Compound, Symmetry, System, experimental value, Functional, Remark, Result
Ru₂Cl₃Br₃, Pm, (001) plane strained biaxially by +0.5%, -, r²SCAN+D3(BJ)-ATM, -, calculated band gap 0.00 eV
tin hafnium oxide SnHfO₃, R3̄, -, -, rev-vdW-DF2, -, hole mass (harmonic mean over directions) 0.578 m_e
Nb2CuAl, Pmmm, +2% biaxial strain in the (001) plane, -, PET-MAD-S 1.6 (machine-learned potential), -, lowest optical phonon at the zone centre (negative if imaginary) 28.36 cm⁻¹
potassium bismuth chloride KBiCl₄, -, two-dimensional (2D) nanosheet, -, DFT (PBE), doubtful, mean electron effective mass 0.64 m_e
sodium lithium vanadium oxide Na₃LiV₈O₁₆, Pm, -, -, PBE+U, -, lattice constant a 9.150 Å; lattice constant b 3.032 Å; lattice constant c 10.69 Å; β of the conventional cell 90.10 °
InGaTe2, -, sheet, -, DFT (PBE), -, mean distance to the nearest neighbour 2.717 Å; height between the outermost atoms 5.324 Å; lattice constant a 4.239 Å; mean distance from the Te site to its 3 nearest neighbours 2.793 Å
InGa₇Se₇S, P3m1, sheared by +2.25% between the [11̄00] and [0001] axes, -, DFT (LDA), -, mean electron effective mass 0.11 m_e
SrC₂N₂S₂, C2/c, -, -, DFT (PBEsol), doubtful, hole mass (harmonic mean over directions) 1.516 m_e
BeSiN₂, P6̄m2, -, -, DFT (PBE), doubtful, lowest optical phonon at the zone centre (negative if imaginary) -450.1 cm⁻¹
Al₂AsSb, Pmn2₁, uniaxially strained by -4.5% along [010], -, DFT (PBEsol), -, calculated smallest direct gap 0.756 eV
tin silicide SnSi₅, Imm2, -, -, GFN1-xTB (tight binding), -, volume 23.3 Å³/atom
manganese zinc oxide MnZnO₃, R32, (0001) plane strained biaxially by +3%, -, hybrid DFT (HSE06), -, calculated smallest direct gap 2.979 eV; largest spin moment on one atom 2.611 μB
lithium niobium oxide LiNbO₃, C2/m, uniaxially strained by -0.8% along [010], unstrained LiNbO3 (R3c): band gap 4.0 eV (approximate), HSE06@PBE, -, calculated band gap 5.58 eV
gamma-Sn₃N₄, -, -, -, DFT (PBEsol), -, volume 13.2 Å³/atom
Al₂PAs, R3m, "(0001) biaxial strain, ε∥ = +2%, ε⊥ = 0", -, GW (G0W0@PBE), -, calculated smallest direct gap 2.769 eV
titanium niobium vanadium nitride Ti₂Nb₂VN₅, I4mm, -, -, BLYP, -, density of states within about 0.2 eV of the Fermi level 0.575 states/eV per atom
RbCaInP2, P-4m2, +1.2% biaxial strain in the (001) plane, -, DFT (LDA), -, calculated band gap 0.63 eV
Bi2GaTlO6, P-6m2, -, -, SevenNet-0+D3(BJ) (machine-learned potential), -, volume 15.0 Å³/atom
mercury niobium oxide Hg₂Nb₂O₇, Fd3̄m, (001) plane strained biaxially by -0.5%, -, DFT (PBEsol), without LO-TO splitting, highest zone-center phonon frequency 868 cm-1
scandium aluminum oxide ScAlO₃, R3, using the GaAlO₃ cell parameters, -, DFT (PBE), -, mean electron effective mass 2.48 m_e
YAlBN₃, P3̄m1, -, -, DFT (LDA), -, density of states within about 0.4 eV of the Fermi level 0.284 states/eV per atom
magnesium manganese oxide MgMnO₂, R3̄m, -, -, DFT (PBEsol), not the ground state, volume 10.2 Å³/atom
Hf3VC2N2, P3m1, on the lattice of Nb3VC2N2, -, DFT (r2SCAN), -, calculated band gap 0.00 eV
strontium scandium titanium oxide SrSc₂TiO₆, R32, -, -, DFT (PBEsol), -, density 4.316 g/cm³; mean distance to the nearest neighbour 1.955 Å; lattice constant a 5.525 Å; lattice constant c 14.03 Å; mean distance from the Sc site to its 6 nearest neighbours 2.105 Å
La4Hf3O12, R-3, -, -, DFT (PBE), -, hole mass (harmonic mean over directions) 1.186 m_e
ZrSnS₂Se₂, -, "two-dimensional (2D) nanosheet, biaxial strain ε∥ = -0.5%", -, PET-MAD-S 1.6 (machine-learned potential), -, "energy relative to the unstrained cell 0.535 meV/atom; mean in-plane stress, positive in tension -0.421 N/m"
TiTa₂Co₉ intermetallic, P4/mmm, under an applied pressure of 10 GPa, -, DFT (PBEsol), -, density of states within about 0.4 eV of the Fermi level 1.085 states/eV per atom
indium gallium oxide InGaO₃, R3c, -, "InGaO3 (β-Ga2O3 type, C2/m): band gap 3.3 eV (approximate)", HSE06@PBE, -, calculated smallest direct gap 3.346 eV
lead palladium oxide PbPd₂O₃, Cmmm, -, -, DFT (LDA), -, volume 14.1 Å³/atom
barium strontium zirconium oxide BaSrZr₂O₆, P4/mmm, -, -, DFT (LDA), -, volume 14.0 Å³/atom
niobium molybdenum oxide Nb₃MoO₆, R3, -, -, r²SCAN+rVV10, -, calculated band gap 0.00 eV
zinc-blende ZnS, F-43m, -, bulk modulus 77.1 GPa, DFT (PBEsol), -, bulk modulus 80 GPa